When tetragonal BiCuOTe in P4/nmm, tetragonal (+0.75% [100] uniaxial strain) is calculated with r2SCAN meta-GGA, the lowest zone-centre optic mode frequency (negative when imaginary) is 26.22 1/cm.

As measured, MgCN2 (R-3m) at ambient pressure has a = 3.273, c = 14.128 Å (powder X-ray diffraction). We ran r2SCAN meta-GGA on rhombohedral MgCN2 in R-3m, rhombohedral (under an applied pressure of 8 GPa) and found that its lattice parameter a is 3.155 Å, its unit cell dimension c is 14.02 Å, its density ρ is 2.651 g/cm³, its mean nearest-neighbour distance is 1.449 Å, its d_min(N–first shell) is 1.219 Å and its maximum first-shell bond length around nitrogen is 1.219 Å.

We ran r2SCAN meta-GGA on rhombohedral AuRh3La2 in R-3m, rhombohedral and found that its phonon contribution to the basal-plane electrical resistivity at 300 K is 49.38 μΩ cm, its e-ph resistivity at 300 K (I ∥ c) is 47.81 μΩ cm, its electron-phonon interaction constant lambda is 0.563 and its average distance an electron travels between collisions at 300 K is 3.169 nm.

We ran HSE06+BSE on rhombohedral In2MgGeO6 in R3, rhombohedral and found that its index of refraction n at a wavelength of 589 nm accounting for electron-hole attraction is 2.083.

When cubic IrHfLiGe in F-43m, cubic is calculated with r2SCAN meta-GGA, the electron band mass is 0.43 m0.

We ran MACE-MPA-0 (machine-learned potential) on cubic NiYLiSi in F-43m, cubic and found that its compression modulus is 103 GPa.

When tetragonal MoTiN in P4/nmm, tetragonal is calculated with rVV10, the E_f is -1.1 eV per atom.

We ran HSEsol on cubic CuMoNbTi in F-43m, cubic (ε_biax = +0.5% in the (001) plane) and found that its lowest zone-centre optic mode frequency (negative when imaginary) is 178.2 1/cm.

We ran HSEsol on orthorhombic GaLiSeS in I2_12_12_1, orthorhombic (ε_biax = -0.75% in the (001) plane) and found that its atomic volume is 21 Å³/atom.

We ran HISS on B2 NiMn in Pm-3m (+4.5% uniaxial strain along [111]) and found that its lowest zone-centre optic mode frequency (negative when imaginary) is 216.4 1/cm.

In the lab, GaSb (F-43m) at ambient pressure shows a shear modulus of 34 GPa (polycrystal, 298 K), a Young's modulus of 85 GPa (polycrystal, 298 K), a C11 of 88.4 GPa (at 298 K, from ultrasonic wave velocities), a C12 of 41.2 GPa (302 K, ultrasonic pulse-echo) and a C44 of 43.3 GPa (single crystal, 298 K, adiabatic). In the lab, GaSb (zincblende, F-43m) at ambient pressure shows a Poisson's ratio of 0.31. We ran PET-OMAD-S (machine-learned potential) on cubic GaSb (under an applied pressure of 4 GPa) and found that its G_VRH is 25.92 GPa, its E_Hill is 68.87 GPa, its elastic tensor component C11 is 88.46 GPa, its elastic tensor component C12 is 56.25 GPa, its elastic tensor component C44 is 35.65 GPa and its ν (Hill average) is 0.329.

We ran DFT (PBEsol) on Sr2MgAg in R3m and found that its θ_D from elastic constants is 149.4 K.

We ran DFT (PBEsol) on monoclinic Mg2Si2PSbAs2 in C2, monoclinic (ε_biax = -1.5% in the (001) plane) (remark: without LO-TO splitting) and found that its highest Γ-point phonon frequency is 465 1/cm.

We ran PBEsol0 on cubic GaAuHf in F-43m, cubic (ε_biax = +1% in the (001) plane) and found that its calculated band-gap energy is 1.4 eV.

We ran optB88-vdW on SnGe2SiTe8 in P-4 (remark: doubtful: it relaxed to a cell whose proportions differ from the given one's by over 8%) and found that its atomic volume is 36 Å³/atom.

In the lab, NiTi2 (Fd-3m) shows a volume of 14.94 Å³/atom (diffraction). We ran r2SCAN meta-GGA on tetragonal NiTi2 in I4/mmm, tetragonal and found that its atomic volume is 14 Å³/atom.

When rhombohedral Mo3NbTi2N6 in R3, rhombohedral is calculated with DFT (PBEsol), the compression modulus is 342 GPa.

We ran HSE06 hybrid DFT on triclinic AlRbBr5Cl in P1, triclinic and found that its calculated band-gap energy is 3.4 eV.

When tetragonal AlIr2MnY in I-4m2, tetragonal is calculated with DFT (PBEsol) (remark: not the ground state), the elastic tensor component C13 is 134.4 GPa, the elastic tensor component C33 is 198.6 GPa, the elastic tensor component C44 is 31.28 GPa, the largest atomic spin magnetic moment is 3.006 μ_B, the ν (Hill average) is 0.393 and the longitudinal sound velocity v_l (polycrystalline) is 4.238 km/s.

When monoclinic PtZn3Ti8 in C2/m, monoclinic is calculated with r2SCAN meta-GGA, the E_f is -0.3 eV per atom.

When rhombohedral RhLiF6 in R-3, rhombohedral is calculated with r2SCAN+D3(BJ)-ATM, the E_f is -2.0 eV per atom.

We ran r2SCAN meta-GGA on orthorhombic AuAg2Ti in Fmmm, orthorhombic and found that its N(E) within ~0.4 eV of E_F is 0.648 states/eV per atom, its spin polarisation near the Fermi level is 44.17 %, its maximum zone-centre vibrational frequency of the computational cell is 212.9 1/cm and its largest atomic spin magnetic moment is 1.083 μ_B.

We ran r2SCAN meta-GGA on NaLiCu2S2 in Imm2 and found that its atomic volume is 16 Å³/atom.

When tetragonal CdAuCuSiTe4 in I-4, tetragonal is calculated with PET-OMAD-S (machine-learned potential), the lowest zone-centre optic mode frequency (negative when imaginary) is 28.80 1/cm.